Computed values

formula & space group & case & measured & theory & remark & result \\
\hline
In3Ga2As3Sb2 & I-4m2, no. 119 & - & - & PET-MAD-S 1.6 (machine-learned potential) & - & mean atomic volume 29 Å^3/atom \\
intermetallic Pd3Au3In2 & Pmmm, no. 47 & -0.5% [001] uniaxial strain & - & MACE-MPA-0 (machine-learned potential) & - & strain energy 0.083 meV atom⁻¹; uniaxial stress (tension positive) -0.303 GPa \\
Cd4HgO5 (cadmium mercury oxide) & I4/m, no. 87 & - & - & MS-PBEl & - & optical reflectance for 589 nm light 24.78 %; 589 nm refractive index 2.835; extinction coefficient at 589 nm 0.607; 193 nm refractive index 1.970; extinction coefficient at 193 nm 1.053 \\
RuCoIr6 & P4/mmm & - & - & PET-OMat-S (machine-learned potential) & - & Hill-averaged shear modulus GH 198.7 GPa; polycrystalline Young's modulus (Hill) 487.2 GPa; elastic constant C11 497.7 GPa; elastic constant C12 194.9 GPa; elastic constant C13 196.9 GPa; elastic constant C33 497.1 GPa \\
MgGeAs2 & I-42d & - & - & M06-2X & - & calculated min. direct gap 3.859 eV; median of the energy distribution of optical transitions 6.997 eV \\
NaBaZrNbO6 & F-43m & - & - & LDA & doubtful: it includes the strain energy of another functional's geometry & E_f -3.2 eV/atom \\
ZnS & P63mc & +1% biaxial strain in the (0001) plane & unstrained ZnS (4-layer polytype, P63mc): volume 19.81 Å³/atom (diffraction) & PET-OMat-S (machine-learned potential) & - & mean atomic volume 20 Å^3/atom \\
intermetallic Fe6IrPdAl8 & I4/mmm, no. 139 & - & - & PBEsol+DMFT & - & max. long-lived d moment (PM state) 0.763 Bohr magnetons; max. d-shell μ_inst 1.784 Bohr magnetons; m*/m_band 1.698 \\
NbCo4Ge3 (niobium cobalt germanide) & I4/mmm, no. 139 & - & - & HSE06 & doubtful: it relaxed to a cell whose proportions differ from the given one's by over 8% & calculated VBM–CBM gap 0.0 eV \\
intermetallic Co5Ru4 & I4/mmm, no. 139 & constrained to the Co5Pt4 lattice & - & r2SCAN & - & electronic density of states near the Fermi level (within about 0.2 eV) 0.867 states/eV per atom; spin polarisation near the Fermi level -18.92 %; maximum local spin moment 2.021 Bohr magnetons \\
Ca2CrO4 (calcium chromium oxide) & I4/mmm, no. 139 & - & - & PBEsol & - & magnetic moment 0.3 μB per atom \\
intermetallic Co2Ru4Ni6Cu3 & C2/m, no. 12 & -1.5% [010] uniaxial strain & - & HSE12 & - & calculated VBM–CBM gap 0.0 eV \\
Nb2GeAs3 & P-4m2, no. 115 & - & - & WC & - & electronic density of states near the Fermi level (within about 0.2 eV) 0.285 states/eV per atom \\
intermetallic PdNi2In & P4/mmm, no. 123 & under biaxial strain of +2% in the (001) plane, other dimensions fixed & - & r2SCAN & - & magnetic moment 0.2 μB per atom \\
intermetallic HfNb2Mo & Immm, no. 71 & - & - & r2SCAN & - & mean atomic volume 18 Å^3/atom \\
WSn2S4Se2 & P1, no. 1 & P1 configuration & - & HSE06 & doubtful: it includes the strain energy of another functional's geometry & total energy with respect to the C2/m-ordered phase -96.74 meV atom⁻¹ \\
intermetallic Fe5MnPd4 & Cmmm, no. 65 & - & - & MACE-MPA-0 (machine-learned potential) & - & mean atomic volume 14 Å^3/atom \\
LaFeO3 & R-3c & spins up-up-down-down & LaFeO3 (Pnma): ordered moment 4.6 μB (for Fe) & SOGGA & - & electronic density of states near the Fermi level (within about 0.4 eV) 0.627 states/eV per atom; maximum local spin moment 2.507 Bohr magnetons; ΔE vs. the FM-start solution 108.6 meV per Fe atom \\
intermetallic CaMg6Lu & P-6m2, no. 187 & - & - & PBEsol+SOC & - & calculated VBM–CBM gap 0.0 eV \\
MoNi3Si5 (molybdenum nickel silicide) & P3m1, no. 156 & - & - & r2SCAN & - & calculated VBM–CBM gap 0.0 eV \\
Ga2Al2N3Sb & R3m, no. 160 & - & - & MS-B86bl & - & mean atomic volume 14 Å^3/atom \\
BaAgPTe4 & I-4, no. 82 & - & - & PBEsol & doubtful: it relaxed to a cell whose proportions differ from the given one's by over 8% & mean atomic volume 37 Å^3/atom \\
Mg3ZnO4 (magnesium zinc oxide) & Pmmm, no. 47 & biaxial ε∥ = +2%, (100) plane & - & HSE06@PBE & - & calculated VBM–CBM gap 4.7 eV \\
InGaAl8As4P6 & Pm, no. 6 & - & - & TASK & doubtful & CBM effective mass 0.33 mₑ \\